Within Boltzmann equation in r²SCAN, with Ca's mass set to 87.6, CaO4Te (space group Pbcn) (temperature: 300, mass of: Ca, mass: 87.6) is found to have an average lattice thermal conductivity at 300 K (BTE, r2SCAN) with the atomic mass of one element changed of 5.00 W m-1 K-1, a largest principal value of the r2SCAN BTE lattice thermal conductivity tensor at 300 K with the mass of one element artificially altered of 6.96 W m-1 K-1, a lowest directional κL at 300 K (r2SCAN, phonon BTE, mass of one element altered) of 3.43 W m-1 K-1, a ratio of maximum to minimum directional lattice thermal conductivity at 300 K from the Boltzmann transport equation with r2SCAN and an altered atomic mass for one element of 2.03, a κ_lat (avg., isotopically pure, 300 K, r2SCAN-BTE, mass of one element modified) of 5.08 W m-1 K-1 and an average phonon linewidth-to-frequency ratio at 300 K from the r2SCAN Boltzmann transport equation with the mass of one element modified of 1.50 %.
Within AMSET without the carriers' screening of phonons (r²SCAN's bands fitted to HSE06's, with spin-orbit coupling), Al4GeSb2Te (space group I-42m) is found to have an AMSET-calculated hole mobility μh at 300 K of 303 cm² V⁻¹ s⁻¹, an AMSET-calculated p-type power factor maximized over carrier concentration at 300 K of 15.6 μW/(cm K²), a p-type Seebeck coefficient S (10¹⁹ cm⁻³, 300 K, AMSET) of 244 μV K⁻¹, a figure of merit zT at 300 K and optimal hole doping, using an assumed value of κl of 0.33, a hole drift mobility along the second-best axis at T = 300 K from AMSET of 328 cm² V⁻¹ s⁻¹ and a hole POP scattering rate at 300 K (undoped crystal) of 11.2 per ps.
Within HSE06, AsCuGa2Se2 (space group I-4m2) (temperature: 300) is found to have a BTE-calculated κ_latt in the direction of easiest heat flow at 300 K (DFT-HSE06) of 9.79 W m-1 K-1, an average isotopically pure lattice thermal conductivity at 300 K (BTE, HSE06) of 8.71 W m-1 K-1, a HSE06-BTE ratio of four-phonon to total scattering for heat-conducting modes at T = 300 K of 13.2 %, a phonon mean-free-path at a normalised accumulated thermal conductivity of 0.5 at 300 K (Peierls–Boltzmann equation, HSE06) of 122.7 nm, a lattice contribution to the a-axis thermal conductivity at 300 K (HSE06 + BTE) of 9.79 W m-1 K-1 and a BTE-calculated LTC along the b axis at 300 K using HSE06 of 9.79 W m-1 K-1.
Sn2Te3 (space group P-3m1) was studied in rev-vdW-DF2, where its magnetization M equals 0.00 μ_B/atom.
Within r²SCAN+U, F8K2Ni3 (space group R-3m) is found to have a density of 3.48 g/cm^3 and a decomposition energy (negative if stable) of 71 meV atom⁻¹.
Within HSE06, CaMg2Sb2 (space group P-3m1) is found to have a cell volume per atom of 28.4 A^3/atom. Experiment gives it a volume of 28.51 Å³/atom (diffraction).
G-phase Ni16Sc6Si7 (311) was studied in r2SCAN, where its γ_surf equals 2.27 J m⁻².
V2Mn3Ga (space group P-3m1) was studied in r2SCAN, where its redness minus yellowness (a* − b*) equals -1.2.
Sr2Ge3O8 (space group C2/m) was studied in r²SCAN0, where its ion-clamped dielectric constant equals 3.14, its frequency of the lowest Γ-point optical mode equals 78 1/cm and its highest optical phonon frequency for q → 0 including the nonanalytic term equals 775 1/cm.
Within r²SCAN+U, LiNbNiO4 (space group P4322) is found to have a r2SCAN+U BTE phonon MFP at 50% thermal conductivity accumulation at 300 K of 39.2 nm and a relative weight of four-phonon processes in the scattering of heat-conducting phonons at 300 K (r2SCAN+U Boltzmann transport) of 5.0 %.
Within r2SCAN, O4SnW (space group Pna21) is found to have a shear modulus μ of 42 GPa and a Young's modulus of 106 GPa.
Within AMSET without the carriers' screening of phonons (r²SCAN's bands fitted to HSE06's, with spin-orbit coupling), Ga2SiTe (space group I-42d) is found to have a POP share of the total hole scattering rate at 600 K (pure crystal) of 89 %, a thermoelectric power factor (PF) anisotropy ratio, best/worst axis, with hole doping optimized for the best axis (AMSET, T = 600 K) of 1.1, a (S²σ)_max for hole doping along the highest-PF axis (AMSET, T = 600 K) of 32.5 μW/(cm K²), a hole conductivity σp from AMSET (10¹⁹ holes/cm³, 600 K) of 131 S/cm and a hole drift mobility μ computed using AMSET at a carrier density of 10¹⁹ cm⁻³ and 600 K of 82 cm² V⁻¹ s⁻¹.
O8SiZr3 (space group P-43m) was studied in HSE06, where its computed bandgap equals 5.59 eV.
CdGeRb2Te4 (space group I-42m) was studied in r²SCAN+rVV10, where its density equals 5.17 g/cm^3, its decomposition energy (negative if stable) equals -28 meV atom⁻¹ and its cohesion energy equals 2.87 eV/atom.
rock-salt CaTe (space group Fm-3m) was studied in G0W0 with spin-orbit coupling, where its computed bandgap equals 2.91 eV. Measurements on it find an optical gap of 4.1 eV.
Within HSE06+D3, CaI2 (space group P-3m1) is found to have a magnetization M of 0.00 μ_B/atom.
N6Sc8Ti (01-18) (space group R-3) was studied in r2SCAN, where its electron work function equals 3.37 eV.
Within Boltzmann equation in PET-OMat, on a structure that the potential relaxed and DFT didn't, AuO4V (space group P-1) (temperature: 300) is found to have an average κL at 300 K (MLIP, BTE) of 8.15 W m-1 K-1, a lattice thermal conductivity along the most conductive direction at 300 K from the Boltzmann transport equation with a machine-learned potential of 11.13 W m-1 K-1, a min. principal κL (300 K, BTE, MLIP) of 3.26 W m-1 K-1, an anisotropy factor κ_lat(max)/κ_lat(min) at T = 300 K from the BTE with MLIP force constants of 3.41, a directionally averaged lattice thermal conductivity κL of the isotopically pure crystal at 300 K from the phonon BTE with an ML potential of 8.15 W m-1 K-1 and a mean relative phonon linewidth at 300 K (BTE, machine-learning potential) of 2.05 %.
Within r²SCAN+U, B4CuO7 (space group Cmcm) (remark: without scattering by spins) is found to have a κL along a at 300 K (BTE, r2SCAN+U) of 22.80 W m-1 K-1, a b-axis κL at 300 K from the phonon BTE with r2SCAN+U of 27.45 W m-1 K-1, a phonon thermal conductivity in the c direction at 300 K from the BTE with r2SCAN+U force constants of 34.05 W m-1 K-1, a maximum directional κL at 300 K from the r2SCAN+U phonon Boltzmann transport equation of 34.05 W m-1 K-1 and an average lattice thermal conductivity of the isotopically pure crystal at 300 K (BTE, r2SCAN+U) of 28.84 W m-1 K-1.
ScBC (space group P63/mmc) (compare: mixture) was studied in RPBE against the same mixture relaxed again, where its RPBE energy relative to the mixture of competing phases equals 48 meV atom⁻¹.
Within r²SCAN+U, NiO4Se (space group Cmcm) is found to have a r2SCAN+U BTE phonon MFP at 50% thermal conductivity accumulation at 300 K of 38.3 nm, a relative weight of four-phonon processes in the scattering of heat-conducting phonons at 300 K (r2SCAN+U Boltzmann transport) of 4.1 % and a fraction of bulk lattice thermal conductivity retained at a grain size of 50 nm (300 K, r2SCAN+U) of 53.9 %.
FeNi2O6Sb (10-14) (space group R3) was studied in r²SCAN+U (remark: may be polar), where its γ_surf equals 1.56 J m⁻².
Within r2SCAN, AgLaSb2 (space group P4/nmm) is found to have a cell volume per atom of 26.9 A^3/atom.
Bi2Sc5Si2 (space group Cmce) was studied in r2SCAN, where its cell volume per atom equals 22.3 A^3/atom.